Q: What does DFT (r2SCAN) give for monoclinic Co5Si2 (cobalt silicide) (C2/m, monoclinic)?
A: The formation energy is -0.25 eV/atom.

Q: What does PBE+U give for MnO (P42/mnm)?
A: The V/N is 14.6 Å3/atom.
Experimentally, MnO (Fm-3m) has a volume of 10.97 Å³/atom (diffraction).